DFT results

- rutile-type silica: CHGNet 0.3.0 (machine-learned potential) mean atomic volume 8 Å3/atom [expt.: volume 7.79 Å³/atom (diffraction)]